[HSE06+D3] α-LiBO2: enthalpy of formation = -2.51 eV atom⁻¹; vs experiment: formation enthalpy -1032.2 kJ/mol (298.15 K)
[vdW-DF-cx] CaCl2-type CaBr2 (space group Pnnm, no. 58): unit-cell parameter a = 6.486 Å, b-axis length = 6.895 Å, lattice parameter c = 4.290 Å; vs experiment: a = 6.584, b = 6.871, c = 4.342 Å (diffraction, on the paper's own axes)